Crystal, Symmetry, Case, Functional, Remark, Result, experimental value
TaNb2C3, Immm, "-2.25% [001] uniaxial strain, lateral dimensions fixed", PW91, -, density of states within about 0.2 eV of the Fermi energy 0.333 states/eV per atom, -
RuCoInAl, P4mm, -, TPSS, -, density of states within about 0.2 eV of the Fermi energy 0.670 states/eV per atom; average Fermi velocity 3.214 10⁵ m/s, -
L12 Fe3Pt, Pm-3m, -, LDA (VWN), -, density of states within about 0.2 eV of the Fermi energy 1.364 states/eV per atom; spin polarisation of the electronic states near the Fermi level -12.83 %; highest spin moment of any atom 2.426 μB, ordered moment = 2.7 μB (for Fe)
Ni2PtPd, Pmmm, -, revPBE, -, density of states within about 0.2 eV of the Fermi energy 1.442 states/eV per atom; average Fermi velocity 2.605 10⁵ m/s; spin polarisation of the electronic states near the Fermi level -66.37 %; highest spin moment of any atom 0.765 μB, -
BiSb, F-43m, -, r2SCAN+rVV10, -, density of states within about 0.2 eV of the Fermi energy 0.465 states/eV per atom; average Fermi velocity 5.368 10⁵ m/s, -
NbW7, Cmmm, -, DFT-r2SCAN, -, density of states within about 0.2 eV of the Fermi energy 0.373 states/eV per atom, -
Ni6In2BiSb, Pmm2, -, DFT (LDA), -, density of states within about 0.2 eV of the Fermi energy 0.592 states/eV per atom, -
Ti2NiSi6, Immm, -, DFT-PBEsol, -, density of states within about 0.2 eV of the Fermi energy 0.572 states/eV per atom, -
ZnCuS2, P4/nmm, at 2 gigapascals, r2SCAN+rVV10, -, density of states within about 0.2 eV of the Fermi energy 0.359 states/eV per atom, -
RuNiCuAl, P4mm, uniaxially strained by -1% along [001], DFT-PBEsol, -, density of states within about 0.2 eV of the Fermi energy 0.987 states/eV per atom; average Fermi velocity 2.592 10⁵ m/s; energy relative to the unstrained structure 0.491 meV per atom, -
CaMnSbBr, Pmm2, -, DFT-PBEsol, not the ground state; doubtful, density of states within about 0.2 eV of the Fermi energy 0.232 states/eV per atom; spin polarisation of the electronic states near the Fermi level -40.79 %, -
BaSrCuO3, Imm2, (001)-plane biaxial strain: -1.5%, DFT-PBEsol, -, density of states within about 0.2 eV of the Fermi energy 0.120 states/eV per atom; energy relative to the unstrained structure 4.289 meV per atom; mean biaxial stress (tension positive) -2.840 GPa, -
LaTiFe4Si4, C2/m, uniaxially strained by +1.5% along [010], BLYP, -, density of states within about 0.2 eV of the Fermi energy 0.864 states/eV per atom, -
Pd3Zn3SnGe, Pm, -, rSCAN, -, density of states within about 0.2 eV of the Fermi energy 0.269 states/eV per atom, -
GeSiCSn, Pmn2_1, "+3% [100] uniaxial strain, lateral dimensions fixed", DFT (LDA), -, density of states within about 0.2 eV of the Fermi energy 0.282 states/eV per atom, -
ZrSeTe, R3m, -, DFT (LDA), doubtful, density of states within about 0.2 eV of the Fermi energy 0.332 states/eV per atom, -